Simulation summary

C2H5O3Re (P2_1/c), at 4.5 gigapascals; rVV10; volume per atom: 8.9 Å^3/atom [expt.: C2H5O3Re (P21/c) at ambient pressure: volume = 11.16 Å³/atom (150 K, diffraction)]
NiAu6In2 (C2/m); SevenNet-l3i5 (machine-learned potential); volume per atom: 18.2 Å^3/atom
PtCo4Ni3 (P3m1); PET-OMat-S (machine-learned potential); volume per atom: 11.7 Å^3/atom
Ga5Al2Sb7 (I-4m2); PBEsol; volume per atom: 28.8 Å^3/atom
Sc2W2BC2 (P1); r2SCAN; volume per atom: 13.4 Å^3/atom
Rh7Ni2 (P-31m); HSE06; volume per atom: 13.3 Å^3/atom
SrLaNaSTe2 (Cmcm); PBEsol; volume per atom: 29.8 Å^3/atom
Lu3InO6 (R-3); SevenNet-0 (machine-learned potential); volume per atom: 13.9 Å^3/atom
Mg2NCl (P-6m2); rev-vdW-DF2; volume per atom: 18.4 Å^3/atom
Mg2Ge2BiSb3 (C2); HSE06; volume per atom: 32.0 Å^3/atom
KRbSe2O8F2 (P1); r2SCAN; volume per atom: 16.4 Å^3/atom
NpRu2Ge2 (I4/mmm); r2SCAN; volume per atom: 17.9 Å^3/atom
SnCN2 (P6_3/mmc); r2SCAN; volume per atom: 16.4 Å^3/atom
ScTi2NiO6 (R3); SevenNet-0 (machine-learned potential); volume per atom: 10.8 Å^3/atom
GaAl5P5As (P3m1), biaxial ε_∥ = -1.2%, (0001) plane; HSE06; volume per atom: 20.5 Å^3/atom
FrKNaAs (P-3m1); PBEsol; volume per atom: 39.1 Å^3/atom